| compound | space group | case | theory | result | experiment |
|---|---|---|---|---|---|
| ZnRh₂Sr₂ | Immm | - | DFT (r2SCAN) | volumetric mass density 6.61 g/cm3; formation energy with respect to competing phases -1 meV per atom; cohesive energy 3.56 eV/atom; total DOS at the Fermi energy 0.41 per eV per atom | - |
| Zr₅SiSb₃ | P6₃/mcm | - | DFT (r2SCAN) | total magnetic moment per atom 0.00 μ_B/atom | - |
| Cu(C₅H₃O₂N₂)(N₃) | C2/c | - | r2SCAN+rVV10 | mean atomic volume 10.9 Å³ per atom | volume 11.64 Å³/atom (293 K, diffraction) |
| HgAs₂O₆ | P3̄1m | - | r2SCAN+rVV10 | electron density-of-states effective mass 0.23 m0; hole density-of-states effective mass 6.87 m0; smallest vertical gap to the next band up among states near the conduction band edge 3.88 eV; electron effective mass in the lightest direction 0.23 m0; maximum directional electron effective mass 0.24 m0; energy of the lowest opposite-spin conduction state above the conduction band minimum 0.00 eV | - |
| BiKClF₃ | Pbca | - | G₀W₀@r2SCAN (with r2SCAN's spin-orbit coupling added) | calculated direct QP gap (G₀W₀+SOC) 6.79 eV; calculated difference between the direct and fundamental band gaps (G0W0+SOC) 0.12 eV | - |
| FeMo₁₆W₁₅ | F4̄3m | - | DFT (PBEsol) | largest atom-resolved magnetic moment 2.24 Bohr magnetons; magnetic polarization J 0.06 T; absolute spin polarisation at the Fermi level 11 %; ferromagnetic stabilization energy relative to the lowest competing magnetic order 8 meV per magnetic atom | - |
| BaZn2O3 | Cmc21 | (010) surface | DFT (r2SCAN) | IP 4.79 eV | - |
| LiB6C | Amm2 | - | hybrid DFT (HSE06) | calculated band-gap energy 2.07 eV | - |
| LiBeAs | P4/nmm | - | r2SCAN+rVV10 | volumetric mass density 3.52 g/cm3; formation energy with respect to competing phases -113 meV per atom; cohesive energy 3.43 eV/atom | density 3.41 g/cm³ (ZrSiS type, single crystal) |
| Bi4HgSe7 | C2/m | - | hybrid DFT (HSE06) | calculated Eg (direct) 1.05 eV | - |
| Cu5Sn2Te7 | C2 | - | r2SCAN+rVV10 | shear modulus 21 GPa; Young's modulus E 57 GPa | - |
| La₃NI₃ | I4₁32 | - | r2SCAN+rVV10 | shear modulus 25 GPa; Young's modulus E 64 GPa | - |
| Pd₂Se₃ | Pmmn | - | r2SCAN+rVV10 | calculated Eg (direct) 0.45 eV | - |
| SnNa₈Sb₄ | Fd3̄m | - | r2SCAN+rVV10 | shear modulus 10 GPa; Young's modulus E 27 GPa | - |
| beta-MgMoO4 | C2/m | interstitial S | r2SCAN, against HSE06's band edges | position of the defect's donor level below E_CBM 2.69 eV; acceptor energy level EA measured from the top of the valence band 3.73 eV; trap depth of the deepest defect level, relative to the nearest band edge 2.50 eV | - |
| WTe₄O₅F₂₀ | P1̄ | - | r2SCAN+rVV10 | bulk modulus B0 15 GPa | - |